Computed values

SrCoOSe (P63mc), at 300 K
functional: r2SCAN
lattice thermal conductivity (a): 9.2 W/(m K)
lattice thermal conductivity (b): 9.2 W/(m K)
lattice thermal conductivity (c): 4.4 W/(m K)

ordered In0.25Ga0.75N (Cm, #8), p-type carriers
functional: HSE06 + spin-orbit coupling
Seebeck coefficient at 900 K (doping 1e+18 per cm³): 748 μV/K
Seebeck coefficient at 900 K (doping 1e+19 per cm³): 550 μV/K
Seebeck coefficient at 900 K (doping 1e+20 per cm³): 356 μV/K
Seebeck coefficient at 900 K (doping 1e+21 per cm³): 184 μV/K

Ag3PS4 (P-43n, #218)
functional: r2SCAN
remark: has imaginary modes
static dielectric constant: 13.3

BiO2 (Pnna, #52)
functional: r2SCAN
energy above hull: 1 meV/atom
cohesive energy: 3.75 eV/atom
density: 8.96 g/cm³
formation energy with spin-orbit coupling: -0.940 eV/atom

Ag2HgGeTe4 (I-4), electrons
functional: r2SCAN + spin-orbit coupling
remark: The undoped crystal's own electrons and holes change the coefficient by 10 μV/K or more up to 10¹⁸ per cm³ at 300 K, up to 10¹⁹ at 600 K and up to 10²⁰ at 900 K, and the second set's often at heavier doping and lower temperature too. Those values hang on the gap, and on giving electrons and holes the same relaxation time. r2SCAN usually makes a gap too narrow. HSE06 gives these bands a gap of 0.33 eV
highest power factor over relaxation time (with a coefficient of at least 100 microvolt per K, 600 K): 12 ×10¹⁰ W/(m K² s)

NaFeGe2O6 pyroxene, T/K = 600
functional: r2SCAN+U
frequency below which heat is carried (50%): 68 cm-1
frequency below which heat is carried (90%): 295 cm-1

Ba2ZnIrO6 (Fm-3m)
functional: r2SCAN
magnetic moment: 0.00 μB per atom

BaAu2SnSeS3 (P1, #1)
functional: r2SCAN + spin-orbit coupling
remark: The undoped crystal's own electrons and holes change the coefficient by 10 μV/K or more up to 10¹⁸ per cm³ at 900 K, and the second set's often at heavier doping and lower temperature too. Those values hang on the gap, and on giving electrons and holes the same relaxation time. r2SCAN usually makes a gap too narrow. HSE06 gives these bands a gap of 1.42 eV
undoped Seebeck coefficient with scattering by density of states (600 K): -399 μV/K
undoped Seebeck coefficient with scattering by density of states (900 K): -163 μV/K

Mn2Al4Si5O18 (Cccm, #66)
functional: HSE06
electronic permittivity: 2.36
refractive index: 1.54
birefringence: 0.025
reflectance below the gap: 0.045
electronic polarisability: 29.9 Å³ per formula unit
experimental value: refractive index = 1.537 (cordierite, single crystal, at 589 nm, least principal value)

ordered GeTe0.875Se0.125 (R3m, #160)
functional: r2SCAN + spin-orbit coupling
remark: The undoped crystal's own electrons and holes change the coefficient by 10 μV/K or more up to 10¹⁸ per cm³ at 600 K and up to 10¹⁹ at 900 K, and the second set's often at heavier doping and lower temperature too. Those values hang on the gap, and on giving electrons and holes the same relaxation time. r2SCAN usually makes a gap too narrow. HSE06 gives these bands a gap of 0.52 eV
undoped Seebeck coefficient with scattering by density of states (300 K): -472 μV/K
undoped Seebeck coefficient with scattering by density of states (600 K): -196 μV/K
undoped Seebeck coefficient with scattering by density of states (900 K): -80 μV/K

CsH2PO2 (Pnma, #62)
functional: r2SCAN
isochoric specific heat at 298 K: 0.446 J/(g K)

ordered Ge0.125Si0.875 (P-43m, #215)
functional: r2SCAN
highest polar longitudinal frequency: 507 cm-1

AgBiS2 (R-3m, #166)
functional: r2SCAN
electron Frohlich coupling: 0.748
electron polaron binding: 19 meV
electron polaron mass: 0.32 m_e
hole Frohlich coupling: 0.801
hole polaron binding: 21 meV
hole polaron mass: 0.36 m_e

PdSnSe3 (C2/m), at 300 K
functional: r2SCAN+rVV10
median speed (heat carriers along the worst direction): 0.73 km/s
median lifetime (heat carriers along the worst direction): 26 ps

Ca3Fe2(SeO3)6 (R-3c, #167)
functional: r2SCAN+U and HSE06
strongest infrared line: 631 cm-1
strongest infrared line's intensity: 3687 km/mol
total infrared intensity: 18766 km/mol
highest polar longitudinal frequency: 871 cm-1

ordered Mg0.5Zn0.5O (P3m1, #156), T/K = 300
functional: r2SCAN
cubic forces at classical thermal displacements percent of harmonic: 20
four phonon percent of heat carrying phonons scattering: 7
tunnelling percent of conductivity: 0.00

MgScRhO4 (Imma, #74)
functional: r2SCAN
mean longitudinal polar phonon: 67 meV

Cu2ZrF8 (I222, #23)
functional: r2SCAN and HSE06
elastic constant (C44): 39.5 GPa
elastic constant (C55): 37.1 GPa
elastic constant (C66): 26.7 GPa

Ag2PbO2 (C2/c, #15)
functional: r2SCAN
formation energy: -0.63 eV per atom

M-fergusonite DyTaO4
functional: r2SCAN
static dielectric constant: 18.6
experimental value: DyTaO4 (M'-type fergusonite, P2/a, P2/c): static permittivity = 19.9 (ceramic, 300 K, infrared reflectivity fit)

CdO (R3m, #160), conduction-band electrons
functional: HSE06 + spin-orbit coupling
Seebeck coefficient at 900 K (doping 1e+18 per cm³): -410 μV/K
Seebeck coefficient at 900 K (doping 1e+19 per cm³): -223 μV/K
Seebeck coefficient at 900 K (doping 1e+20 per cm³): -83 μV/K

NbSbO4 (Pnna)
functional: r2SCAN
nearest neighbours (Nb–O): 1.85 Å
nearest neighbours (Sb–O): 2.02 Å

arsenopyrite FeAsS, T/K = 600
functional: r2SCAN
cubic forces at classical thermal displacements percent of harmonic: 16
four phonon percent of heat carrying phonons scattering: 5
tunnelling percent of conductivity: 1

ScNbSi2O8 (I-4m2, #119), conduction-band electrons
functional: HSE06 + spin-orbit coupling
Seebeck coefficient at 300 K (doping 1e+18 per cm³): -691 μV/K
Seebeck coefficient at 300 K (doping 1e+19 per cm³): -493 μV/K
Seebeck coefficient at 300 K (doping 1e+20 per cm³): -297 μV/K
Seebeck coefficient at 300 K (doping 1e+21 per cm³): -125 μV/K

NaCl-type TlBr
functional: r2SCAN+rVV10 and r2SCAN
mean longitudinal polar phonon: 14 meV

YIn(AsO4)2 (I-4m2, #119)
functional: r2SCAN
remark: signs depend on the cell's orientation
electrons' part of the Pockels coefficient (r13): 0.08 pm/V
electrons' part of the Pockels coefficient (r51): 0.07 pm/V

SrGeS2 (Pm, #6)
functional: r2SCAN
strongest infrared line: 125 cm-1
strongest infrared line's intensity: 933 km/mol
total infrared intensity: 1834 km/mol
highest polar longitudinal frequency: 380 cm-1

Ba2BiIrO6 (P-1)
functional: r2SCAN
highest mode slope: 5.4 cm-1/GPa
highest mode Gruneisen parameter: 1.06
least Gruneisen parameter of modes from 50 cm-1: 0.13
bulk modulus: 137 GPa

ScOF (P21/c, #14)
functional: r2SCAN
rms displacement along one axis at 298 K (Sc): 0.076 Å
rms displacement along one axis at 298 K (O): 0.090 Å
rms displacement along one axis at 298 K (F): 0.099 Å

Zn2FeCr3O8 (R-3m)
functional: r2SCAN+U and HSE06
electronic permittivity: 4.47
ionic permittivity: 6.04
refractive index: 2.11
birefringence: 0.014
reflectance below the gap: 0.128
electronic polarisability: 18.7 Å³ per formula unit

tetragonal CsAuBr3 perovskite
functional: r2SCAN + spin-orbit coupling
remark: The undoped crystal's own electrons and holes change the coefficient by 10 μV/K or more up to 10¹⁹ per cm³ at 600 K and up to 10¹⁹ at 900 K, and the second set's often at heavier doping and lower temperature too. Those values hang on the gap, and on giving electrons and holes the same relaxation time. r2SCAN usually makes a gap too narrow. HSE06 gives these bands a gap of 0.72 eV
undoped Seebeck coefficient with scattering by density of states (300 K): 233 μV/K
undoped Seebeck coefficient with scattering by density of states (600 K): 36 μV/K
undoped Seebeck coefficient with scattering by density of states (900 K): -15 μV/K

TiF4 (Pnma, #62)
functional: r2SCAN+rVV10
volume: 13.4 Å³ per atom